Calculated properties

Calculations on tetragonal BaMn2As2 [I4/mmm] (at 20 GPa) with DFT-PBEsol yield a ρ_calc of 8.018 g/cm^3, a mean nearest-neighbour distance of 2.454 Å and a mean bond length between the Mn site and its 4 nearest neighbours of 2.295 Å. With DFT-PBEsol, we obtain for NaCl a ρ_calc of 2.208 g/cm^3, a mean nearest-neighbour distance of 2.801 Å, an a-axis length of 5.602 Å and a mean bond length between the Cl site and its 6 nearest neighbours of 2.801 Å. As measured, NaCl (Fm-3m) has a density of 2.16 g/cm³ (300 K) and a = 5.64 Å (cubic). Calculations on pyrochlore Sb2Mn2O7 with DFT-PBEsol (remark: not the ground state) yield a ρ_calc of 6.283 g/cm^3, a mean nearest-neighbour distance of 1.974 Å, an a-axis length of 9.946 Å and a mean bond length between the Sb site and its 2 nearest neighbours of 2.153 Å. In the lab, it shows a = 10.107 Å (neutron powder diffraction). With DFT-PBE, we obtain for tetragonal LaPd2Ge2 [I4/mmm] a ρ_calc of 8.327 g/cm^3, a mean nearest-neighbour distance of 2.706 Å, an a-axis length of 4.409 Å, a unit-cell edge length c of 10.20 Å and a mean bond length between the Pd site and its 4 nearest neighbours of 2.551 Å. In experiments on LaPd2Ge2 (I4/mmm), a = 4.338, c = 10.063 Å (CeAl2Ga2 type). Calculations on Li2MgCd [Fm-3m] with DFT-PBE yield a ρ_calc of 3.336 g/cm^3, a mean nearest-neighbour distance of 2.898 Å, an a-axis length of 6.693 Å and a mean bond length between the Cd site and its 8 nearest neighbours of 2.898 Å. Calculations on cubic MgIn3 [Pm-3m] with DFT-PBEsol yield a ρ_calc of 6.420 g/cm^3, a mean nearest-neighbour distance of 3.231 Å, an a-axis length of 4.569 Å and a mean bond length between the Mg site and its 12 nearest neighbours of 3.231 Å. When it is measured, a = 4.6 Å (L1_2 (AuCu3 type)). Calculations on tetragonal ordered In0.75Ga0.25Se [I-42m] with DFT-r2SCAN yield a ρ_calc of 5.564 g/cm^3, a mean nearest-neighbour distance of 2.676 Å, an a-axis length of 8.132 Å, a unit-cell edge length c of 6.590 Å and a mean bond length between the Se site and its 2 nearest neighbours of 2.527 Å. With DFT-PBE, we obtain for CaGa2P2 [R-3m] a ρ_calc of 3.733 g/cm^3, a mean nearest-neighbour distance of 2.547 Å, an a-axis length of 3.880 Å, a unit-cell edge length c of 24.71 Å and a mean bond length between the P site and its 3 nearest neighbours of 2.451 Å. Measurements on CaGa2P2 (hexagonal, P63/mmc) find a density of 3.853 g/cm³ (single crystal, 200 K, X-ray density). With DFT-PBEsol, we obtain for Zr2Ga6C [Fm-3m] a ρ_calc of 7.062 g/cm^3, a mean nearest-neighbour distance of 2.326 Å, an a-axis length of 8.322 Å and a mean bond length between the Zr site and its 12 nearest neighbours of 2.943 Å. With rVV10, we obtain for hexagonal FeNbS2Se2 [P-6m2] a ρ_calc of 5.197 g/cm^3, a mean nearest-neighbour distance of 2.472 Å, an a-axis length of 3.364 Å, a unit-cell edge length c of 12.09 Å and a mean bond length between the Nb site and its 6 nearest neighbours of 2.501 Å. Calculations on tetragonal TaPV2O10 [P4] with DFT-PBEsol yield a ρ_calc of 4.747 g/cm^3, a mean nearest-neighbour distance of 1.687 Å, an a-axis length of 6.299 Å, a unit-cell edge length c of 4.177 Å and a mean bond length between the P site and its 6 nearest neighbours of 1.844 Å. With DFT-PBEsol, we obtain for orthorhombic Na2PbO2 [P212121] a ρ_calc of 5.677 g/cm^3, a mean nearest-neighbour distance of 2.219 Å, an a-axis length of 5.030 Å, a b of 6.752 Å, a unit-cell edge length c of 9.823 Å and a mean bond length between the Pb site and its 3 nearest neighbours of 2.220 Å. Calculations on SiZr3O8 [Pmm2] with DFT-PBE yield a ρ_calc of 5.271 g/cm^3, a mean nearest-neighbour distance of 1.907 Å, an a-axis length of 3.466 Å, a b of 7.146 Å, a unit-cell edge length c of 5.465 Å and a mean bond length between the Si site and its 4 nearest neighbours of 1.782 Å. With DFT-PBEsol, we obtain for rhombohedral Li7SbO6 [R3] a ρ_calc of 3.412 g/cm^3, a mean nearest-neighbour distance of 1.921 Å, an a-axis length of 5.561 Å, a unit-cell edge length c of 14.52 Å and a mean bond length between the Sb site and its 6 nearest neighbours of 2.018 Å. Measurements on it find a = 5.393, c = 15.084 Å (diffraction). With DFT-PBEsol, we obtain for tetragonal Ba2Cu3As2O2 [I4/mmm] a ρ_calc of 6.729 g/cm^3, a mean nearest-neighbour distance of 2.338 Å, an a-axis length of 4.056 Å, a unit-cell edge length c of 19.42 Å and a mean bond length between the Cu site and its 4 nearest neighbours of 2.278 Å. With DFT-PBEsol, we obtain for rhombohedral AlBiO3 a ρ_calc of 8.574 g/cm^3, a mean nearest-neighbour distance of 1.974 Å, an a-axis length of 5.363 Å, a unit-cell edge length c of 13.25 Å and a mean bond length between the Bi site and its 6 nearest neighbours of 2.407 Å. As measured, it has a density of 8.201 g/cm³ (perovskite, from unit-cell volume) and a = 5.375, c = 13.393 Å (trigonal). Calculations on BaO [P4/nmm] with rev-vdW-DF2 yield a ρ_calc of 6.148 g/cm^3, a mean nearest-neighbour distance of 2.609 Å, an a-axis length of 4.707 Å, a unit-cell edge length c of 3.738 Å and a mean bond length between the Ba site and its 4 nearest neighbours of 2.609 Å. As measured, BaO (Fm-3m) has a density of 5.992 g/cm³. With DFT-PBEsol, we obtain for orthorhombic LaAlO3 [Imma] a ρ_calc of 6.583 g/cm^3, a mean nearest-neighbour distance of 2.010 Å, an a-axis length of 5.339 Å, a b of 7.539 Å, a unit-cell edge length c of 5.362 Å and a mean bond length between the Al site and its 6 nearest neighbours of 1.899 Å. Experimentally, LaAlO3 (perovskite, R-3c) has a density of 6.532 g/cm³ (from unit-cell volume). Calculations on rhombohedral CuCoS2 [R-3m] with DFT-PBEsol yield a ρ_calc of 5.912 g/cm^3, a mean nearest-neighbour distance of 2.314 Å, an a-axis length of 3.298 Å, a unit-cell edge length c of 16.69 Å and a mean bond length between the Cu site and its 6 nearest neighbours of 2.456 Å. Calculations on cubic PbCrO3 [Pm-3m] with DFT-PBE (remark: not the ground state) yield a ρ_calc of 8.732 g/cm^3, a mean nearest-neighbour distance of 2.101 Å, an a-axis length of 3.880 Å and a mean bond length between the Cr site and its 6 nearest neighbours of 1.940 Å. In experiments on PbCrO3 (Pm-3m), a = 4.005 Å (perovskite). Calculations on trigonal ScGe2SbS5 [P3m1] with rev-vdW-DF2 yield a ρ_calc of 4.074 g/cm^3, a mean nearest-neighbour distance of 2.628 Å, an a-axis length of 3.809 Å, a unit-cell edge length c of 15.32 Å and an average distance from the S site to its first coordination shell of 2.706 Å. With rVV10, we obtain for trigonal Ge2SbInTe5 [P3m1] a ρ_calc of 5.967 g/cm^3, a mean nearest-neighbour distance of 2.971 Å, an a-axis length of 4.318 Å, a unit-cell edge length c of 35.15 Å and a mean bond length between the In site and its 3 nearest neighbours of 2.921 Å. As measured, Ge2SbInTe5 (trigonal, P-3m1) has a density of 6.4356 g/cm³ (X-ray density from lattice parameters). Calculations on plattnerite (PbO2) with DFT-PBEsol yield a ρ_calc of 9.306 g/cm^3, a mean nearest-neighbour distance of 2.174 Å, an a-axis length of 4.999 Å, a unit-cell edge length c of 3.416 Å and a mean bond length between the Pb site and its 6 nearest neighbours of 2.181 Å. Experiment gives it a density of 9.643 g/cm³ (plattnerite (tetragonal, C4)) and a = 4.946, c = 3.379 Å (rutile). With DFT-PBE, we obtain for tetragonal ordered Hf0.5Zr0.5Si [P4/mmm] a ρ_calc of 6.959 g/cm^3, a mean nearest-neighbour distance of 2.689 Å, an a-axis length of 3.803 Å, a unit-cell edge length c of 5.378 Å and a mean bond length between the Si site and its 6 nearest neighbours of 2.689 Å.